{"formula": "CoAg2CuSn4", "sg": "P3m1", "xc": "r2SCAN", "mean atomic volume [Å³/atom]": 20.2}
{"formula": "KHf2PbO6", "sg": "C2/c", "xc": "MACE-MPA-0 (machine-learned potential)", "Hill shear modulus [GPa]": 23.53, "Young's modulus E in the Hill approximation [GPa]": 59.92, "ν (Hill average)": 0.273, "longitudinal wave speed c_L in a polycrystal [km/s]": 3.426, "transverse sound velocity v_t of the polycrystalline aggregate [km/s]": 1.914, "θ_D^el [K]": 241.7}
{"formula": "CaO", "sg": "Pm-3m", "xc": "HSE06", "remark": "doubtful: it includes the strain energy of another functional's geometry", "formation energy from the elements [eV per atom]": -2.50, "experiment": "CaO (cubic, Fm-3m): formation enthalpy -635.1 kJ/mol (298 K)"}
{"formula": "L12 TaCo3", "case": "+3% uniaxial strain along [111]", "xc": "LDA", "near-Fermi-level density of states (DOS, window half-width ≈ 0.2 eV) [states/eV per atom]": 1.019, "average electron speed at the Fermi level [10⁵ m/s]": 2.515, "elastic strain energy [meV per atom]": 14.55, "applied uniaxial stress (σ > 0 for tension) [GPa]": 13.63}
{"formula": "Mo2VTe4", "sg": "P-1", "xc": "PET-OMat-S (machine-learned potential)", "formation energy from the elements [eV per atom]": -0.15}
{"formula": "TlHCl2", "sg": "P2_1/m", "xc": "RPA@r2SCAN", "remark": "doubtful: it includes the strain energy of another functional's geometry", "formation energy from the elements [eV per atom]": -0.84}
{"formula": "MnFe2PdNi2", "sg": "Pmmm", "case": "at 1.5 GPa", "xc": "PBEsol", "unit-cell parameter a [angstrom]": 2.559, "b [angstrom]": 3.547, "lattice constant c [angstrom]": 7.629, "D_calc [g/cc]": 9.360, "mean distance to the closest neighbouring atom [angstrom]": 2.460, "minimum distance from Pd to its nearest neighbors [angstrom]": 2.559}
{"formula": "SiCl4", "sg": "I-43m", "case": "at 2 GPa", "xc": "HSE06+D3", "unit-cell parameter a [angstrom]": 6.538, "D_calc [g/cc]": 2.019, "mean distance to the closest neighbouring atom [angstrom]": 2.006, "minimum distance from Cl to its nearest neighbors [angstrom]": 2.006, "d_max from Cl to its first coordination shell [angstrom]": 2.006, "volumetric change [%]": -23.84, "experiment": "SiCl4 (phase not stated) at ambient pressure: density 1.9 g/cm³ (176 K)"}
{"formula": "MnCrB8", "sg": "P2/m", "xc": "HSE06", "net spin moment [μ_B/atom]": 0.08}
{"formula": "Ga2AlN3", "sg": "C222_1", "xc": "PET-OMAD-S (machine-learned potential)", "mean atomic volume [Å³/atom]": 11.1}
{"formula": "Ti6Nb3FeIr2", "sg": "Cmmm", "xc": "r2SCAN", "net spin moment [μ_B/atom]": 0.03}
{"formula": "VNiAs", "sg": "Pnma", "xc": "HISS", "near-Fermi-level density of states (DOS, window half-width ≈ 0.4 eV) [states/eV per atom]": 0.280}
{"formula": "Mn3N2", "sg": "I4/mmm", "case": "+3% uniaxial strain along [001]", "xc": "r2SCAN", "remark": "not the ground state", "near-Fermi-level density of states (DOS, window half-width ≈ 0.2 eV) [states/eV per atom]": 0.470, "spin polarization near the Fermi level [%]": -5.48, "maximum local spin moment [μ_B]": 3.216, "experiment": "unstrained Mn3N2 (I4/mmm): ordered moment 3.4 μB (for Mn, 11 K, neutron powder diffraction)"}
{"formula": "MnCo3", "sg": "R-3m", "xc": "optB88-vdW", "remark": "doubtful: it includes the strain energy of another functional's geometry", "formation energy from the elements [eV per atom]": 0.13}
{"formula": "BSe", "sg": "R-3m", "case": "at 2 GPa", "xc": "HSE03", "electron effective mass [m0]": 0.32}
{"formula": "Au4InSb3", "sg": "Cmmm", "case": "+1.5% biaxial strain in the (010) plane", "xc": "PBEsol", "mean atomic volume [Å³/atom]": 23.0}